DFT results

crystal	space group	case	functional	remark	result	expt.
Hf2S	P63/mmc	+1.5% biaxial strain in the (11-20) plane	PBE	-	atomic volume 19.8 Å³ per atom	-
orthorhombic Na1 O8 Ta3	Pmmn, No. 59	-	PW91	doubtful: it includes the strain energy of another functional's geometry	ΔEf -2.78 eV/atom	-
cubic S2 Sn1	Pa-3, No. 205	-	PET-MAD-S 1.6 (machine-learned potential)	-	atomic volume 21.2 Å³ per atom	-
Na4MnF7	I-4m2	-	PBE+U	-	lattice constant a 7.258 Å; length of lattice vector c 7.043 Å	-
MgZnO2	P-4m2	+4.5% shear strain between [100] and [001]	PBE	-	strain energy 5.503 meV per atom; shear stress τ 3.202 GPa	-
AuAg2Sn	P-6m2	-	PBEsol	-	minimum optical phonon frequency ω_min at the Γ point (imaginary modes negative) 40.92 cm^-1	-
W3VSe8	P3m1	-	PBE+D3(BJ)	-	atomic volume 19.8 Å³ per atom	-
NbV2Si6	C222	-	TPSS	-	N(E) within ~0.2 eV of EF 0.480 states/eV per atom	-
tetragonal C5 Ge1 Si4	I-4, No. 82	-	PBEsol	-	computed lowest direct bandgap 1.967 eV	-
trigonal Cu2 O1 Se1	P3m1, No. 156	-	PBE	-	atomic volume 15.8 Å³ per atom	-
rhombohedral Bi1 Cu1 Te2	R3m, No. 160	1 GPa	PBE	-	lattice constant a 4.411 Å; length of lattice vector c 23.21 Å; crystal density 6.720 g/cc; mean nearest-neighbor separation 2.718 Å; shortest Cu nearest-neighbour distance 2.559 Å; first-shell Cu bond distance (max.) 2.700 Å	-
cubic Ag1 Cu2 In1	F-43m, No. 216	in the unit cell of Li2AgIn	PBEsol	-	minimum optical phonon frequency ω_min at the Γ point (imaginary modes negative) 68.56 cm^-1	-
tetragonal O9 Pb3 Ti2 Zr1	P4mm, No. 99	ε_[001] = +1.6%, uniaxial	PBE	-	conduction-band effective mass 1.01 m₀	-
trigonal Hf1 O6 Zr2	P-3m1, No. 164	4 GPa	optB86b-vdW	-	computed lowest direct bandgap 3.726 eV	-
hexagonal Cu1 Sb1 Sr1	P6_3/mmc, No. 194	+3% equibiaxial strain in (0001), other strain components zero	r2SCAN	-	mean nearest-neighbor separation 2.951 Å; shortest Sb nearest-neighbour distance 2.684 Å; first-shell Sb bond distance (max.) 2.684 Å	-
rutile CrO2	P42/mnm	+0.5% uniaxial strain along [001]	PBEsol+U	-	total magnetic moment per atom 0.67 μB per atom	unstrained CrO2 (P42/mnm): saturation moment per atom 0.63 μB (powder, 5 K, SQUID magnetometry)
monoclinic Cd1 Cu2 O4 Sn1	C2/m, No. 12	under biaxial strain of +1.5% in the (001) plane	MACE-MPA-0 (machine-learned potential)	-	atomic volume 15.0 Å³ per atom	-
tetragonal Ge1 O8 Zr3	I-42m, No. 121	under biaxial strain of +1.6% in the (001) plane	PBE	-	strain energy 7.594 meV per atom; average in-plane stress (tensile positive) 6.983 GPa	-
orthorhombic Hg2 Te3 Zn1	Imm2, No. 44	-	PBE	-	lattice constant a 4.589 Å; cell parameter along the b axis 13.76 Å; length of lattice vector c 6.505 Å; crystal density 6.866 g/cc; mean nearest-neighbor separation 2.748 Å; shortest Te nearest-neighbour distance 2.677 Å	-
rhombohedral C2 Nb1 Ta1	R-3m, No. 166	-	WC	-	N(E) within ~0.4 eV of EF 0.327 states/eV per atom	-
orthorhombic Au1 Ni3	Pmmm, No. 47	-	PET-OMat-S (machine-learned potential)	without LO-TO splitting	top zone-centre optical mode 251 cm^-1	-
trigonal Cd4 Mg2 Se3 Te3	P3m1, No. 156	-	PBEsol	-	reciprocal of the direction-averaged inverse hole effective mass 0.235 m₀	-
hexagonal Sn1 Ta1	P6_3/mmc, No. 194	-	PET-OMAD-S (machine-learned potential)	-	atomic volume 26.0 Å³ per atom	-
tetragonal K2 Nb1 O6 Ta1	P4/mmm, No. 123	-	PET-OMAD-S (machine-learned potential)	-	atomic volume 12.7 Å³ per atom	-
orthorhombic Co1 F7 Fe1 Tl2	Imma, No. 74	-	PBE+U	-	atomic volume 16.2 Å³ per atom	-
monoclinic Cd1 Pd2 Pt1	C2/m, No. 12	under biaxial strain of +0.75% in the (100) plane	PBE	-	computed bandgap 0.00 eV	-
monoclinic Al2 As2 Ga1 In1 Sb2	Pm, No. 6	-	PBE	-	atomic volume 28.2 Å³ per atom	-
B3 ZnO	-	ε_[111] = -1.5%, uniaxial	Tersoff (force field)	-	minimum optical phonon frequency ω_min at the Γ point (imaginary modes negative) 664.9 cm^-1	-
hcp Tc	-	20 GPa	PBEsol	-	lattice constant a 2.674 Å; length of lattice vector c 4.274 Å; crystal density 12.29 g/cc; mean nearest-neighbor separation 2.636 Å; shortest Tc nearest-neighbour distance 2.636 Å; first-shell Tc bond distance (max.) 2.674 Å	Tc (P63/mmc) at ambient pressure: density 11.5 g/cm³ (at STP); Tc (hexagonal, P63/mmc) at ambient pressure: a = 2.735, c = 4.391 Å
Sc2InAl2N5	Immm	-	PBE	doubtful	reciprocal of the direction-averaged inverse hole effective mass 0.512 m₀	-
MoReTe4	P-6m2	-	r2SCAN+rVV10	doubtful: the cell isn't fully relaxed	N(E) within ~0.2 eV of EF 0.353 states/eV per atom; spin polarization near the Fermi level 59.04 %; maximum spin magnetic moment on a single atom 0.844 μB	-
monoclinic O8 Ta1 Ti3	P2/m, No. 10	-	r2SCAN	-	atomic volume 10.9 Å³ per atom	-